Simulation summary

Within r²SCAN, NaBaAs (P-62m) is found to have a calculated Kane energy E_P of the lowest direct interband transition of 0.13 eV.
Within r²SCAN, BiCsPbS₃ (P3m1) is found to have a high-frequency dielectric constant ε_∞ of 8.25.
Lu2ON (R-3m) was studied in r²SCAN, where its formation energy from the elements equals -2.6 eV per atom.
InO₄PZn (Pna2₁) was studied in r2SCAN, of the electrons alone, at long wavelengths, where its optical birefringence equals 0.185 and its refractive index equals 1.956.
Within HSE06, ILaO₂Pb (Cmcm) is found to have a cell volume per atom of 24 Å³/atom.
cesium magnesium fluoride (P6₃/mmc) was studied in HSE06, where its calculated VBM–CBM gap equals 8.9 eV.
Zr6PdBi2 (P-62m) was studied in r²SCAN, where its formation energy from the elements equals -0.5 eV per atom.
MnO₄Sb (I4₁md) was studied in r2SCAN+rVV10, where its ρ_calc equals 6.11 g/cc and its density of states at the Fermi level equals 0.125 per eV per atom.
In2Se3 (R3m) was studied in HSE06+D3, where its calculated E_g (direct) equals 1.63 eV, its ρ_calc equals 5.94 g/cc and its decomposition energy (negative if stable) equals -32 meV per atom. Experimentally, it has a band gap of 1.25 eV (alpha (3R), rhombohedral layered, 300 K, scanning tunnelling spectroscopy). Experimentally, In2Se3 (hexagonal) has a density of 5.8 g/cm³ (298 K).
Ca₂In₃Tl (P3m1) was studied in r²SCAN, where its solar absorption efficiency of a flat surface equals 39 %, its plasmonic quality factor −ε_1/ε_2 at 250 nm equals 1.09, its reflectance (250 nm) equals 58 % and its luminous transmittance in daylight (10 nm film) equals 11 %.
Within r2SCAN, from the Fermi surface, CCl₄Zr₃ (P3m1) is found to have a mean intraband plasma frequency of 2.23 eV.
Within r²SCAN, NaTbW2O8 (P2) is found to have a ρ_calc of 7.50 g/cc.
Tl2Al2Sb2O7 (P-3m1) was studied in a calculation of effective masses (r2SCAN on HSE06's structure, without spin-orbit coupling), where its direction-averaged hole mass equals 5.66 m_e, its conduction-band density of states effective mass equals 0.89 m_e, its effective electron mass m_n* in the direction of lowest mass equals 0.53 m_e, its effective electron mass m_n* in the direction of largest mass equals 0.66 m_e, its vertical energy gap from the conduction band edge to the next band up equals 1.12 eV and its valence-band DOS effective mass equals 14.78 m_e.
O₇SeTe₂ (P-1) was studied in r2SCAN+D4, where its formation energy from the elements equals -0.9 eV per atom.
calcium oxide (P6₃/mmc) was studied in r²SCAN, where its cell volume per atom equals 14 Å³/atom. Experiment gives CaO (Fm-3m) a volume of 13.95 Å³/atom (298 K, diffraction).
Within r²SCAN, B₄Mo₃Sc (Pmm2) is found to have a formation energy from the elements of -0.6 eV per atom.